Calculated properties

At the DFT-HSE06 level, the (010) surface of HgTlCl3 (Pnma) (slab thickness = 4.3 Å) shows a calculated bandgap energy of 4.3 eV. In the lab, bulk HgTlCl3 (Pnma) shows a band gap of 2.74 eV (single crystal, 292 K, optical absorption edge).
According to DFT-PBEsol, Ir2Ti2SiGe (Pmn21) has a formation energy per atom of -0.9 eV/atom.
According to OFR2, a gallium substitutional on zinc in ZnAgPd2 (P4/mmm) (with 12.5% gallium) has an electronic density of states near the Fermi level (within about 0.4 eV) of 0.256 states/eV per atom.
According to BEEF-vdW, the (001) surface of Co4Rh (I4/mmm) (slab thickness = 8.7 Å) has a calculated bandgap energy of 0.0 eV.